Within r²SCAN+rVV10, Pb₆S₅Te (C2/m, No. 12) is found to have a theoretical bandgap energy of 0.66 eV.
BaSr2Fe2SnO9 (P-3m1) was studied in PBEsol, where its theoretical bandgap energy equals 0.00 eV.
Within HSE06, the (001) TaPd₃ surface (P2₁/m, No. 11) (9.0 Å slab) is found to have a theoretical bandgap energy of 0.00 eV.
Nb₃WS₈ (Cm, No. 8) was studied in LDA, where its theoretical bandgap energy equals 0.00 eV.
TiMo₂ (I4/mmm, No. 139) was studied in MVS, where its theoretical bandgap energy equals 0.00 eV.
YScTa₂Ir₄Sb₄ (Pm, No. 6) was studied in LDA, where its theoretical bandgap energy equals 0.73 eV.
CaPbSn2Te4 (Imma) was studied in PBEsol, where its theoretical bandgap energy equals 0.44 eV.
Within HSE06, BaSrSnS₄ (P2₁/m, No. 11) is found to have a theoretical bandgap energy of 3.41 eV.
Within r²SCAN+D3(BJ)-ATM, the (110) MgZrRuRh surface (F4̄3m, No. 216) (8.9 Å slab) is found to have a theoretical bandgap energy of 0.00 eV.
the (110) Mg₄MnPd₅ surface (P4/mmm, No. 123) (6.4 Å slab) was studied in r²SCAN+rVV10 (remark: not the ground state), where its theoretical bandgap energy equals 0.00 eV.
Within HSE06, the (10-10) surface of ScZr2Zn6 (P6/mmm) (12.8 Å film) is found to have a theoretical bandgap energy of 0.00 eV.
Within vdW-DF2, TaIr (Pmma, No. 51) is found to have a theoretical bandgap energy of 0.00 eV.
Within r²SCAN, the (001) LiCaAs surface (P4/nmm, No. 129) (13.7 Å slab) is found to have a theoretical bandgap energy of 1.33 eV.
the (110) AgCu₃ surface (Imma, No. 74) (7.9 Å slab) was studied in r²SCAN, where its theoretical bandgap energy equals 0.00 eV.
Within BEEF-vdW, HfTiN₂ (R3̄m, No. 166) is found to have a theoretical bandgap energy of 0.00 eV.
As measured, bulk In3PAs2 (alloy, F-43m) has a band gap of 0.7 eV (0 K, transmission edge and photoluminescence). the (100) In₃PAs₂ surface (I4̄m2, No. 119) (8.5 Å slab) was studied in r²SCAN, where its theoretical bandgap energy equals 1.26 eV.
Sr₂HfS₄ (Pbam, No. 55) was studied in PBEsol, where its theoretical bandgap energy equals 1.30 eV.
Within LC-ωPBE, KSn₂Se₂S₂ (P1, No. 1) is found to have a theoretical bandgap energy of 7.09 eV.
A 2D sheet of ZrS₂I₂ (P1̄, No. 2) (3L) was studied in HSE06+D3, where its theoretical bandgap energy equals 2.20 eV.
Within HSE06, La₃ZnAl₃Si₂ (P6̄2m, No. 189) is found to have a theoretical bandgap energy of 0.00 eV.
BeSiAs2 (Pmn21) was studied in HSE06, where its theoretical bandgap energy equals 1.00 eV.
A (100) slab of YPd₂Au₈ (slab thickness of about 7 Å, indexed in the ordered cell, Au atoms nearest the surface replaced with Cu) was studied in HSE06, where its theoretical bandgap energy equals 0.00 eV.
Experimentally, bulk Ag3Sn (Pmmn) has a band gap of 0 eV (a metal, no gap). Within HSE06, the (100) Ag₃Sn surface (I4/mmm, No. 139) (6.3 Å slab) is found to have a theoretical bandgap energy of 0.00 eV.
Within rev-vdW-DF2, PtPdSe₂S₂ (C2/m, No. 12) (remark: doubtful: the gap is so narrow that the bands may be crossed or inverted) is found to have a theoretical bandgap energy of 0.07 eV.